First-principles data

According to rVV10, C₃H₆N₈ in P-1 (remark: without LO-TO splitting) has an ω_max(Γ) of 3393 cm-1. Experiment gives IrGe (Pnma) a formation enthalpy of -66.2 kJ/mol (by direct synthesis calorimetry). According to SCAN, IrGe in P6₃mc (remark: doubtful: it includes the strain energy of another functional's geometry) has an E_f of 0.14 eV/atom. According to r2SCAN, Mn₄Ir₃PtSn₄ in P-43m (uudd state) has a net spin moment of 0.00 μB/atom. According to PBEsol, Nb₆PdGa in R-3 has a V/N of 16.8 A^3/atom. At the PBEsol level, Ba4O3 in R-3m shows a density of states within about 0.2 eV of the Fermi energy of 0.371 states/eV per atom. Experimentally, Se (P21/c) has a volume of 29.25 Å³/atom (150 K, diffraction). At the r²SCAN+D3(BJ) level, Se in C2221 (remark: doubtful: it relaxed to a cell whose proportions differ from the given one's by over 8%) shows a V/N of 29.4 A^3/atom. According to PBEsol, In₃PSb₂ in P4/mmm has an E_f of 0.14 eV/atom. At the MVS level, CuP₂WSe₆ in C2 (remark: doubtful: a missing or small moment may come from starting with too little spin, or none) shows a density of states within about 0.2 eV of the Fermi energy of 0.474 states/eV per atom. According to HSE06, Ag2AlInS2Te2 in C2 has a calculated smallest valence-to-conduction band gap at the same k-point of 1.642 eV. At the PET-OMAD-S (machine-learned potential) level, PbSn₂MgS₄ in P2/m shows a lowest Γ-point phonon frequency excluding acoustic modes (imaginary reported as negative) of 35.54 cm-1. According to MACE-MPA-0 (machine-learned potential), Sc₂SnO in P6₃/mmc has a V/N of 17.2 A^3/atom. According to r2SCAN, Sr₂FeO₃H in Immm has a mass per unit volume of 5.167 g/cc, a mean distance to the closest neighbouring atom of 2.084 Å, a length of lattice vector a of 3.657 Å, a b lattice parameter of 3.878 Å, a length of lattice vector c of 12.70 Å and an average Fe-site bond length (6 nearest neighbors) of 1.922 Å. According to PBEsol+DMFT, CdCl2-type CoCl₂ has a largest long-lived d-shell local moment in the paramagnetic state of 2.876 μB and a max. d-shell μ_inst of 2.898 μB. At the r2SCAN level, BaCu₂P₂ in I4/mmm (+2.4% equibiaxial strain in (100)) shows a density of states within about 0.2 eV of the Fermi energy of 0.509 states/eV per atom, a strain energy of 9.487 meV/atom and a mean in-plane stress σ_∥ (positive = tensile) of 3.379 GPa. At the PBEsol level, CdZnGe2As4 in I-4 (+0.8% uniaxial strain along [001]) shows a strain energy of 0.265 meV/atom and a uniaxial tensile stress (negative in compression) of 0.449 GPa. At the WC level, Rb₄BeAsP in R3m shows an electron effective mass of 0.27 m₀.